trigonal Zr<sub>3</sub>Hf<sub>2</sub>N<sub>4</sub> in #164, (10-10) facet, 8.3-Å-thick slab | DFT-r2SCAN | work function Φ: 3.59 eV
Ca2Mg3Au2Ga in Cm | DFT-HSE06 (remark: doubtful: it includes the strain energy of another functional's geometry) | formation enthalpy: -0.52 eV/atom
ZrCr6Ge6 in P6/mmm | DFT-PBEsol | minimum optical phonon frequency ω<sub>min</sub> at the Γ point (imaginary modes negative): 113.3 cm-1
TiAs2-type hafnium diantimonide, (010) facet, 18.7-Å-thick slab | SG4 (remark: doubtful: it includes the strain energy of another functional's geometry) | surface energy σ: 1.06 J m-2
Pd7Cu in Fm-3m, Fe substituting for Cu, 1 in 4 | PBEsol+SOC | largest local magnetic moment (spin contribution): 3.338 μ_B | maximum absolute local orbital moment: 0.059 μ_B
Ti2NbGe2 in P4/mbm | DFT-r2SCAN | density of electronic states g(E) within roughly 0.4 eV on either side of the Fermi level: 0.505 states/eV per atom
tetragonal Al<sub>3</sub>NiMn<sub>2</sub> in #123, (110) facet, 7.8-Å-thick slab | DFT-r2SCAN | total magnetic moment per atom: 1.09 μB/atom
tetragonal Mo<sub>5</sub>Ta<sub>3</sub> in #123 | DFT-r2SCAN | lattice parameter a: 6.402 Å | length of lattice vector c: 3.201 Å
cubic SnAgPd<sub>2</sub> in #225, (110) facet, 6.8-Å-thick slab | DFT-r2SCAN | average nearest-neighbour interatomic distance: 2.739 Å | film thickness t from the outermost nuclear positions: 4.776 Å | shortest interatomic distance: 2.685 Å
BaTa2As2O11 in R-3m | DFT (LDA) (remark: doubtful: it includes the strain energy of another functional's geometry) | formation enthalpy: -2.55 eV/atom
orthorhombic HgCd<sub>2</sub>SSe<sub>2</sub> in #36, (010) facet, 7.4-Å-thick slab | DFT-HSE06 | ionization energy: 6.20 eV
monoclinic InAl<sub>7</sub>Cu<sub>2</sub>Ag<sub>4</sub> in #8, two solute atoms far from each other | PET-OMAD-S (machine-learned potential) | defect–defect interaction energy (negative if attractive): -0.059 eV
AsP, substitutional Ge impurity at the As site in a sheet, 6.25% Ge-doped | SOGGA | ionization energy: 5.28 eV
tetragonal GaNiZr<sub>4</sub> in #97 | DFT-HSE06 | density of electronic states g(E) within roughly 0.2 eV on either side of the Fermi level: 0.829 states/eV per atom
rhombohedral InCdSbS in #160, (11-20) facet, 6.6-Å-thick slab | DFT-r2SCAN | surface energy σ: 0.37 J m-2
trigonal In<sub>6</sub>N<sub>5</sub>As in #157 | DFT-HSE06 | calculated width of the largest electronic gap close to E<sub>F</sub>: 0.443 eV | calculated energy of the lowest unoccupied state relative to the highest occupied state: 0.443 eV
cubic HfK<sub>2</sub>PoO<sub>6</sub> in #225, substitutional Nb impurity at the Hf site, 1 out of 4 | DFT-HSE06 (remark: doubtful: it includes the strain energy of another functional's geometry) | substitution energy: 1.81 eV
GaS in R-3m, Mo substituting for Ga, 1 in 14 | HSE06+D3(BJ) (remark: doubtful) | calculated width of the largest electronic gap close to E<sub>F</sub>: 1.178 eV [experiment: GaS (3-layer polytype, R-3m): band gap 2.55 eV (film, room-temperature photoluminescence)]
rhombohedral InCdSbSe in #160, (11-20) facet, 9.0-Å-thick slab | TASK | electron affinity (EA): 3.24 eV
rhombohedral NbZr<sub>3</sub>Se<sub>8</sub> in #166 | PET-OMat-S (machine-learned potential) (remark: doubtful: it includes the strain energy of another functional's geometry) | formation enthalpy: -1.19 eV/atom
WVO4 in Pmn21, (010) surface, 9.4 Å film | DFT-PBEsol | total magnetic moment per atom: 0.29 μB/atom
orthorhombic RuCs<sub>2</sub>F<sub>2</sub>I<sub>2</sub>Br<sub>2</sub> in #69 | r²SCAN0 (remark: doubtful: it includes the strain energy of another functional's geometry) | excess enthalpy over a mechanical mixture of I4/mmm Cs<sub>2</sub>RuF<sub>2</sub>Br<sub>4</sub> and I4/mmm Cs<sub>2</sub>RuF<sub>2</sub>I<sub>4</sub>: 1.636 meV atom⁻¹
trigonal CoSrSeO<sub>6</sub> in #149, (11-20) facet, 9.7-Å-thick slab | DFT-HSE06 | largest local magnetic moment (spin contribution): 2.014 μ_B
monoclinic Zr<sub>2</sub>Hf<sub>2</sub>MgSr<sub>3</sub>Sb<sub>8</sub> in #12 | DFT-PBEsol | volume: 28.1 Å^3/atom
hexagonal Bi<sub>2</sub>ZnSr<sub>6</sub> in #189, (10-10) facet, 15.3-Å-thick slab | DFT-HSE06 | work function Φ: 2.51 eV
orthorhombic RhPd<sub>3</sub>Y<sub>2</sub>Ge<sub>4</sub> in #21, substitutional Ni impurity at the Pd site (4-fold site), 1 out of 9 | DFT-r2SCAN | lattice parameter a: 5.839 Å | unit cell dimension b: 5.847 Å | length of lattice vector c: 10.47 Å | mean dopant–neighbour distance over the 4 closest atoms: 2.371 Å | per-atom volume change ΔV/V<sub>0</sub>: -0.700 %
KCl (potassium chloride), neutral K-site vacancy, 32 atoms per supercell | DFT-HSE06 | net spin magnetisation per cell: 1 μ_B | largest local magnetic moment (spin contribution): 0.141 μ_B
tetragonal Sn<sub>2</sub>CuPt<sub>9</sub> in #123, substitutional Au impurity at the Pt site (site 4 of 4), 1 out of 18 | PET-OMat-S (machine-learned potential) | substitution energy: 0.25 eV
orthorhombic PtK<sub>2</sub>Sb<sub>2</sub> in #63, (100) facet, 13.8-Å-thick slab | HISS | ionization energy: 3.59 eV
rhombohedral B<sub>5</sub>PAs<sub>3</sub>Sb in #160 | r²SCAN+D3(BJ)-ATM (remark: doubtful: it includes the strain energy of another functional's geometry) | formation enthalpy: -0.03 eV/atom
trigonal Al<sub>3</sub>GaN<sub>2</sub>As<sub>2</sub> in #156, neutral As on the Ga site, 32 atoms per supercell | DFT-r2SCAN | max. displacement of host atoms: 0.188 Å
orthorhombic InScN<sub>2</sub> in #51 | DFT (LDA) | calculated direct band gap: 0.747 eV